At the PBE+D3(BJ) level, a (10-10) slab of greenockite (CdS) (14.3 Å film) shows a surface energy per unit area of 0.54 J m⁻².
According to DFT (PBE), neutral antisite zirconium on the niobium sublattice in cubic ZrNbF6 (Fm-3m, No. 225) (32-atom cell) has a mean radial displacement of the defect's first coordination shell (positive outward) of -0.017 Å and a max. displacement of host atoms of 0.017 Å.
At the PBE+D4 level, a cesium-for-barium substitution in hexagonal Ba2Ag2PBi (P-6m2, No. 187) (12.5% Cs) shows a density of states N(E) averaged over approximately E_F ± 0.4 eV of 0.105 states/eV per atom.
According to DFT (PBEsol), orthorhombic NbV3O8 (C222, No. 21) has a density of states N(E) averaged over approximately E_F ± 0.4 eV of 0.586 states/eV per atom, a DOS spin polarization near E_F of 91.78 % and a largest on-site spin moment of 1.014 μB.
According to DFT (PBEsol), the dhcp Cu(0001) surface (18.7 Å film) (remark: doubtful: the k-mesh, or the interpolation on it, may be too coarse) has a surface energy per unit area of 1.63 J m⁻². Measurements on Cu (Fm-3m) find a mean surface energy of 1.7 J/m² (solid-vapor).
According to DFT (r2SCAN), orthorhombic Hf2ZrTiO8 (C222, No. 21) (remark: doubtful: it includes the strain energy of another functional's geometry) has a heat of formation of -3.70 eV/atom.
At the DFT (PBE) level, V2TaNbO8 (Pm) shows a heat of formation of -2.59 eV/atom.
According to rigid-ion Morse (force field), LiNbO3-type MnSnO3 (remark: not the ground state) has an elastic constant C44 of 99.32 GPa, a maximum phonon frequency at Γ (simulation cell) of 798.9 cm⁻¹, a Poisson's ratio (Hill) of 0.270, a polycrystalline longitudinal elastic wave velocity v_l of 6.783 km/s, an isotropic aggregate V_S of 3.807 km/s and a Debye temperature from elastic wave velocities of 553.9 K.
At the DFT (PBEsol) level, an iron-for-titanium substitution in orthorhombic Pb2HfTiO6 (Pmm2, No. 25) (1 in 4) shows a total spin magnetic moment of the cell of 4 μB and a largest on-site spin moment of 2.689 μB.
According to DFT (r2SCAN), the cubic MoNiSi(110) surface (F-43m, No. 216) (9.9 Å film) has a net magnetization of 0.39 μB per atom.
At the PET-OMat-S (machine-learned potential) level, RbFeCl3 (P63/mmc) shows a volume of 26.8 Å3/atom.
At the DFT (PBE) level, the (010) surface of β-PtI2 (P21/c) (12.8 Å film) shows a CBM depth below vacuum of 4.99 eV.
According to PET-OMat-S (machine-learned potential), orthorhombic AlIn2GaSe4 (I222, No. 23) has a maximum phonon frequency at Γ (simulation cell) of 239.9 cm⁻¹.
At the rVV10 level, a thin (001)-oriented layer of Co (about 10 Å thick, with Pt for the outermost Co) (remark: doubtful) shows a density of states N(E) averaged over approximately E_F ± 0.2 eV of 1.241 states/eV per atom, a DOS spin polarization near E_F of -56.60 % and a largest on-site spin moment of 1.660 μB.
According to DFT (PBE), the γ-CuCl(110) surface (5.6 Å film) has a VBM depth below vacuum of 4.70 eV.
At the HSE03 level, orthorhombic AlGa3P3As (Amm2, No. 38) shows a theoretical E_gap of 1.79 eV.
At the DFT (PBE) level, the trigonal Al3PAs2(11-20) surface (P3m1, No. 156) (4.0 Å film) shows a theoretical E_g (direct) of 2.206 eV.
According to hybrid DFT (HSE06), a neutral nitrogen vacancy (site 3 of 8) in monoclinic SnGeSi4N8 (Pm, No. 6) (28-atom cell) has a theoretical energy separation between the highest filled and lowest empty states of 0.000 eV.
According to rSCAN, the trigonal ordered Mg0.5Zn0.5O(11-20) surface (P3m1, No. 156) (9.8 Å film) (remark: doubtful: it includes the strain energy of another functional's geometry) has a surface energy per unit area of 1.36 J m⁻².
According to DFT (LDA), a two-dimensional structure of beta-InSe (P6_3/mmc, No. 194) (3 layers) has a theoretical E_g (direct) of 0.879 eV. In the lab, InSe (P63/mmc) shows a band gap of 1.34 eV (as the energy of the lowest free exciton, at 17 K, by optical absorption, on a single crystal).
According to DFT (PBEsol), the hexagonal CsCdBr3(10-10) surface (19.8 Å film) has a VBM depth below vacuum of 5.75 eV.
According to PBE+U, a neutral F interstitial in layered LiCoO2 (R-3m) (28-atom cell) has a total spin magnetic moment of the cell of 25 μB and a largest on-site spin moment of 3.187 μB.
According to PET-OMAD-S+D3(BJ) (machine-learned potential), a sheet of Bi4Sb2Te9 (C2/m) (2 layers) has a cleavage energy of 0.75 J m⁻².
At the HSE06@PBE level, the rhombohedral KInS2(11-20) surface (R-3m, No. 166) (5.8 Å film) shows a CBM depth below vacuum of 2.61 eV.
At the revPBE level, triclinic V2MoWO8 (P1, No. 1) shows a density of states N(E) averaged over approximately E_F ± 0.4 eV of 0.461 states/eV per atom, a DOS spin polarization near E_F of 42.36 % and a largest on-site spin moment of 1.662 μB.
According to WC, the rutile CrO2(001) surface (P4_2/mnm, No. 136) (7.2 Å film) has a density of states N(E) averaged over approximately E_F ± 0.2 eV of 0.141 states/eV per atom, a DOS spin polarization near E_F of 94.56 % and a largest on-site spin moment of 2.618 μB.
At the r2SCAN+rVV10 level, the hexagonal Al2CO(11-20) surface (P-6m2, No. 187) (3.5 Å film) (remark: doubtful: it includes the strain energy of another functional's geometry) shows a surface energy per unit area of 1.44 J m⁻².
At the DFT (r2SCAN) level, the (110) surface of Pb2SeTe (P4mm) (9.5 Å film) shows a nearest-neighbor distance averaged over all atoms of 2.943 Å, a distance between the top and bottom atomic planes of the slab of 6.438 Å and a smallest interatomic separation of 2.804 Å.
At the HSE06@PBE level, the monoclinic GaAlO3(110) surface (C2/m, No. 12) (5.8 Å film) shows a theoretical E_g (direct) of 4.896 eV. When GaAlO3 (alloy, R-3c) is measured, the band gap is 6.45 eV (film, XPS energy-loss onset).
At the DFT (PBE) level, trigonal CoPd3Ag5Sn3 (P3m1, No. 156) shows a net magnetization of 0.16 μB per atom.
According to DFT (LDA), monoclinic In4Al2Ga2S3Se5 (Pm, No. 6) has a heat of formation of -0.64 eV/atom.
According to hybrid DFT (HSE06), a two-dimensional structure of trigonal HfSSe (P3m1, No. 156) (1 layer) has a theoretical E_gap of 1.45 eV.